{"formula": "Rh6CoCuGa8", "sg": "I4/mmm, No. 139", "xc": "r²SCAN", "net magnetic moment μ [μ_B/atom]": 0.08}
{"formula": "Zr4TiO5", "sg": "C2/m, No. 12", "xc": "r²SCAN", "theoretical band gap Eg [eV]": 0.00}
{"formula": "Na3Mn2BiO6", "sg": "C2, No. 5", "case": "+2.25% biaxial strain in the (001) plane", "xc": "WC", "remark": "doubtful", "directionally averaged hole effective mass (harmonic mean) [m0]": 1.877}
{"formula": "Au6In5Bi", "sg": "R32, No. 155", "case": "+3% uniaxial strain along [1-100]", "xc": "OFR2", "density of states within about 0.4 eV of the Fermi energy [states/eV per atom]": 0.374}
{"formula": "YRh2B2C", "sg": "I4/mmm, No. 139", "case": "at 5 GPa", "xc": "PET-OMat-S (machine-learned potential)", "remark": "without LO-TO splitting", "highest Γ-point phonon frequency [cm⁻¹]": 1289}
{"formula": "C6H6N2O2Te", "sg": "P-1, No. 2", "case": "at 1.5 GPa", "xc": "HSE06+D3(BJ)", "mean atomic volume [A^3/atom]": 10.4}
{"formula": "Mn8Ge", "sg": "I4/mmm", "case": "-1.6% biaxial strain in the (001) plane", "xc": "HSEsol", "density of states within about 0.2 eV of the Fermi energy [states/eV per atom]": 0.526, "total energy per atom referenced to zero strain [meV/atom]": 6.797, "average in-plane stress (tensile positive) [GPa]": -6.648}
{"formula": "PdB", "sg": "I41/amd, No. 141", "case": "on the lattice of CoB", "xc": "MACE-MPA-0 (machine-learned potential)", "isotropic shear modulus μ (Hill approximation) [GPa]": 194.8, "Young's modulus (Voigt–Reuss–Hill average) [GPa]": 531.9, "c11 [GPa]": 732.0, "c12 [GPa]": 575.0, "c13 [GPa]": 591.8, "c33 [GPa]": 1017}
{"formula": "WMo3Se3Te5", "sg": "P3m1, No. 156", "xc": "HSE03", "theoretical lowest direct band-gap energy E_dir [eV]": 1.015}
{"formula": "CsMg2Ca2As3", "sg": "Pmmm, No. 47", "xc": "r²SCAN", "directionally averaged hole effective mass (harmonic mean) [m0]": 0.866}
{"formula": "BaSn", "sg": "Cmcm, No. 63", "xc": "GGA-PBEsol", "mean atomic volume [A^3/atom]": 38.1, "measured": "volume = 38.53 Å³/atom (diffraction)"}
{"formula": "ZnAs2Te", "sg": "R3m", "case": "+1% biaxial strain in the (0001) plane, other dimensions held", "xc": "r2SCAN+D4", "theoretical band gap Eg [eV]": 0.50}
{"formula": "HfFeCu4", "sg": "F-43m, No. 216", "xc": "HSE", "net magnetic moment μ [μ_B/atom]": 0.29}
{"formula": "Al2HfVN4", "sg": "R3m, No. 160", "xc": "PBEsol+DMFT", "largest persistent d-electron local moment in the paramagnet [Bohr magnetons]": 0.491, "largest instantaneous d-shell magnetic moment [Bohr magnetons]": 1.815, "quasiparticle mass enhancement": 1.569}
{"formula": "AlS", "sg": "P-3m1, No. 164", "xc": "r2SCAN+D3(BJ)", "B0 [GPa]": 34}
{"formula": "MgHg2Zn3Se6", "sg": "Pmm2, No. 25", "xc": "r²SCAN", "ΔEf [eV/atom]": -0.73}
{"formula": "Hf3S4Te2", "sg": "C2/m, No. 12", "xc": "SevenNet-l3i5 (machine-learned potential)", "remark": "doubtful: it includes the strain energy of another functional's geometry", "ΔEf [eV/atom]": -1.32}
{"formula": "FeAl5", "sg": "P-62m", "xc": "r²SCAN", "remark": "doubtful", "mean atomic volume [A^3/atom]": 14.1}
{"formula": "Ca2HfMoO6", "sg": "Fm-3m, No. 225", "xc": "r2SCAN+rVV10", "remark": "doubtful: it includes the strain energy of another functional's geometry", "ΔEf [eV/atom]": -3.06}
{"formula": "Co6N", "sg": "P-31m, No. 162", "case": "spins alternating (0001) planes", "xc": "GGA-PBEsol", "net magnetic moment μ [μ_B/atom]": 0.00}
{"formula": "Be3PbS4", "sg": "P-43m, No. 215", "xc": "DD-r2SCANH", "theoretical band gap Eg [eV]": 1.63}
{"formula": "Cs2SnIClBr2", "sg": "Pm", "xc": "r²SCAN", "ΔEf [eV/atom]": -1.51}
{"formula": "Sc3Cu2Li", "sg": "P4/mmm, No. 123", "xc": "DFT-LDA", "mean atomic volume [A^3/atom]": 17.2}
{"formula": "MgCu2SiSe4", "sg": "I-42m, No. 121", "xc": "PET-OMAD-S (machine-learned potential)", "ΔEf [eV/atom]": -0.52}